Calculations on BaSrAg2S2Se in Cm with hybrid DFT (HSE06) yield a calculated energy band gap of 1.91 eV.
Calculations on Ti3Cu4Si2 in P-62m with hybrid DFT (HSE06) yield a calculated energy band gap of 0.00 eV.
Calculations on InS in P63/mmc with DFT (r2SCAN) yield a calculated energy band gap of 1.30 eV. Measurements on InS (orthorhombic, Pnnm) find a band gap of 2.11 eV (single crystal, 10 K, optical absorption).
With rSCAN, we obtain for CrB-type NbB a calculated energy band gap of 0.00 eV. Experimentally, it has a band gap of 0 eV (a metal, no gap).
Calculations on CaCu2SiTe4 in I-42m with DFT (LDA) yield a calculated energy band gap of 0.83 eV.
Calculations on Ca5MgS6 in C2/m with M06 yield a calculated energy band gap of 4.49 eV.
Calculations on PdAu2Ga in Fmmm with hybrid DFT (HSE06) yield a calculated energy band gap of 0.00 eV.
Calculations on In5SnSb3Te in P1 (-2.4% uniaxial strain along [010]) with hybrid DFT (HSE06) yield a calculated energy band gap of 0.23 eV.